Computed values

## SnHf3O8 [P-43m, cubic]
PBE results
remark: without LO-TO splitting
highest Γ-point phonon frequency: 695 1/cm

## Ga3AlN4 [P3m1], +2.4% biaxial strain in the (10-10) plane, other dimensions held
PBE results
calculated direct gap Eg,dir: 2.011 eV
experiment: Ga3AlN4 (alloy, P63mc): band gap = 3.95 eV (film, 106 nm, 300 K, spectroscopic ellipsometry)

## PtTiS2Se2 [Pm, monoclinic]
PBE+D3(BJ) results
cell volume per atom: 19.4 A^3/atom

## ordered AlP0.5As0.5 [R3m, rhombohedral], under uniaxial strain of -0.5% in the [0001] direction
MS2 results
calculated direct gap Eg,dir: 2.610 eV

## Tl2FBr [P4/mmm]
PBEsol results
average electron effective mass: 0.40 mₑ

## CsFeAs3O9 [P-6c2]
PBE+U results
cell volume per atom: 17.1 A^3/atom

## Y2Sc2InGa2N7 [Imm2]
r2SCAN results
harmonic mean of the directional hole effective masses: 0.467 mₑ

## Pb2NbSnO6 [P4/mmm], at 12 GPa
PET-MAD-S 1.6 (machine-learned potential) results
cell volume per atom: 12.7 A^3/atom